Within PET-OMat-S (machine-learned potential), Nb3Ru4Ti (space group I4/mmm) is found to have a shear modulus (Hill average) of 71.54 GPa, a Young's modulus (Hill average) of 193.6 GPa, an elastic constant C11 of 309.0 GPa, an elastic constant C12 of 178.8 GPa, an elastic constant C13 of 177.9 GPa and an elastic constant C33 of 293.8 GPa.
scheelite-type PbWO4 (space group I41/a) was studied in GGA-PBEsol, where its volume equals 14.8 Å³ per atom. In the lab, PbWO4 (I41/a) shows a volume of 15.04 Å³/atom (290 K, diffraction).
Sr2CuMn3P4 (space group P-4m2) was studied in WC, where its net magnetic moment equals 1.13 μB per atom.
Within r2SCAN+D3(BJ), C9H9ClN2O2 (space group P-1) ((001)-plane biaxial strain: +2.4%) is found to have a theoretical smallest direct gap of 2.742 eV.